Formula & Symmetry & System & observed & Theory & Remark & Result \\
\hline
tetragonal Sc2Ca2Si2O & I4/mmm & - & - & SevenNet-l3i5 (machine-learned potential) & - & VRH shear modulus G 35.61 GPa; E_VRH 91.58 GPa; elastic tensor component C11 126.4 GPa; elastic tensor component C12 70.90 GPa; elastic tensor component C13 38.73 GPa; elastic tensor component C33 104.0 GPa \\
monoclinic HfRb2Br4I2 & C2/m & [010] axis strained uniaxially by -2.4% & - & DFT-r2SCAN & - & lowest zone-centre optic mode frequency (negative when imaginary) 15.38 cm^-1; mean electronic dielectric constant ε_∞ 3.343; polarization-averaged long-wavelength refractive index 1.828 \\
cubic AgNa3Cl3Br & Pm-3m & - & - & WC & doubtful: it includes the strain energy of another functional's geometry & alloy formation enthalpy from the Pm-3m parent compounds Na4Cl3Br and Ag4Cl3Br 13.77 meV per atom \\
CuIn3Sb2Te2 & P-4m2 & - & - & DFT-PBEsol & without LO-TO splitting & highest optical phonon frequency at Γ 181 cm^-1 \\
trigonal AuAlBa2 & P3m1 & - & - & MACE-MPA-0 (machine-learned potential) & without LO-TO splitting & highest optical phonon frequency at Γ 200 cm^-1 \\
cubic Ta2HfO7 & Pa-3 & - & - & DFT-PBEsol & - & static dielectric constant κ 9 \\
rhombohedral AlGa2B2P5 & R3m & - & - & DFT-PBEsol & - & bulk modulus 104 GPa \\
tetragonal CuLi2PS4 & I-4 & - & - & DFT-PBEsol & - & formation enthalpy -0.8 eV atom⁻¹ \\
Sb2ScAlO6 & R3m & - & - & DFT-PBEsol & - & calculated E_g 3.1 eV \\
tetragonal Ga2FeTe4 & P-42m & - & - & HISS & not the ground state & cell volume per atom 31 Å³/atom \\
GaScN2 & C2/m & - & - & r2SCAN+SOC & - & cell volume per atom 10 Å³/atom \\
tetragonal PdHf2H2 & I4/mmm & - & - & OFR2 & - & calculated E_g 0.0 eV \\
trigonal Sn2Sb2STe4 & P-3m1 & - & - & r2SCAN+rVV10 & - & length of lattice vector a 4.287 Å; lattice constant c 17.30 Å; mass density 6.172 g/cc; mean nearest-neighbour distance 2.999 Å \\
MgZn3Ge2O8 & Cm & - & - & rigid-ion Morse (force field) & - & ω_max(Γ) of the simulation cell 832.2 cm^-1 \\
RhPd3 & I4/mmm & - & - & DFT-r2SCAN & - & average v_F 3.932 10⁵ m/s; spin polarisation of the electronic states near the Fermi level -37.70 %; mean ρ_0 × λ over crystal directions 8.184 10⁻¹⁶ Ω m²; product of resistivity and electron mean free path in the ab plane 7.278 10⁻¹⁶ Ω m²; ρ × λ parallel to the c axis 10.90 10⁻¹⁶ Ω m² \\
orthorhombic ZnRu2Y2 & Immm & - & - & DFT-r2SCAN & - & formation enthalpy -0.4 eV atom⁻¹ \\
orthorhombic CuSrO2 & - & under biaxial strain of -3% in the (010) plane, other dimensions fixed & CuSrO2 (Cmcm): optical gap = 1.42 eV (roughly, for light polarised along the Cu–O chains, at 300 K, by optical absorption and photoreflectance, on a single crystal) & DFT-HSE06 & doubtful: a missing or small moment may come from starting with too little spin, or none & calculated E_g 0.0 eV \\
cubic AlAuZr & F-43m & - & - & DFT-PBEsol & - & cell volume per atom 20 Å³/atom \\
rhombohedral ordered In0.25Ga0.75Sb & R3m & - & - & DFT-r2SCAN & without LO-TO splitting & highest optical phonon frequency at Γ 218 cm^-1 \\
hexagonal AlScAg2O4 & P-6m2 & m/n superlattice, m = 2, n = 2 & - & DFT-r2SCAN & - & formation enthalpy -2.3 eV atom⁻¹ \\
BeGaB & F-43m & - & - & DFT-PBEsol & - & lowest zone-centre optic mode frequency (negative when imaginary) 396.0 cm^-1 \\
CsCl-type HfCo & - & cell parameters taken from CoIn & - & DFT-HSE06 & without LO-TO splitting & highest optical phonon frequency at Γ 170 cm^-1 \\
tetragonal Ti3GeO8 & P-4m2 & cell parameters taken from Sn3GeO8 & - & DFT-HSE06 & - & calculated E_g (direct) 3.575 eV \\
BaCuGaGe2 & I-4m2 & on the lattice of BaAgGaGe2 & - & DFT-HSE06 & - & D(E) averaged from about 0.2 eV below to about 0.2 eV above E_F 0.245 states/eV per atom \\